First-principles data

Q: What does PET-OMat-S (machine-learned potential) give for tetragonal BaMg₂Ni₃ in #123?
A: The mean atomic volume is 18.1 Å³/atom.

Task: estimate the DFT (PBEsol) result for tetragonal FeNiPt₆ in #139.
Answer: mean atomic volume 14.1 Å³/atom

Task: estimate the r²SCAN+D3(BJ)-ATM result for tetragonal sulfur (S) in #139.
Answer: mean atomic volume 22.2 Å³/atom
Measurements on S (Fddd) find a volume of 25.32 Å³/atom (diffraction).

Task: estimate the mBEEF result for LaY2B6 in R-3m.
Answer: mean atomic volume 12.7 Å³/atom

Task: estimate the DFT (PBEsol) result for tetragonal CsMg₄SbP₂ in #123.
Answer: mean atomic volume 27.1 Å³/atom

Task: estimate the PET-OMat-S (machine-learned potential) result for Pb7SSe4Te2 in R-3m (-0.8% uniaxial strain along [11-20]).
Answer: mean atomic volume 31.0 Å³/atom

Q: What does SevenNet-0 (machine-learned potential) give for tetragonal Y₂RePt₃Si₄ in #115?
A: The mean atomic volume is 17.3 Å³/atom.

Q: What does DFT (PBEsol) give for orthorhombic Hf₄Fe₄Co₂Rh₂AlIn₃ in #42?
A: The mean atomic volume is 14.7 Å³/atom.

Q: What does r2SCAN meta-GGA give for rhombohedral Mg₃Hg₂SeTe₄ in #160 (+1% biaxial strain in the (0001) plane)?
A: The mean atomic volume is 33.3 Å³/atom.

Task: estimate the DFT-LDA result for TaNbC2 in P-6m2 (at 20 GPa).
Answer: mean atomic volume 10.2 Å³/atom

Q: What does HSEsol give for SrGeF in R-3m?
A: The mean atomic volume is 20.3 Å³/atom.

Task: estimate the vdW-DF3-opt1 result for trigonal Hf₂MoSe₃Te₃ in #156.
Answer: mean atomic volume 25.1 Å³/atom

Task: estimate the r2SCAN meta-GGA result for Ca3Bi2 in R-3c.
Answer: mean atomic volume 39.2 Å³/atom

Task: estimate the DFT (PBEsol) result for rhombohedral HfV₂C₂ in #166 (+1.5% uniaxial strain along [11-20]).
Answer: mean atomic volume 11.5 Å³/atom

Q: What does MACE-MPA-0+D3(BJ) (machine-learned potential) give for triclinic C₄H₅NO₄Se in #2?
A: The mean atomic volume is 11.3 Å³/atom.

Q: What does PET-OMat-S (machine-learned potential) give for triclinic Hf₃ScGe₄Sb₄ in #2?
A: The mean atomic volume is 21.2 Å³/atom.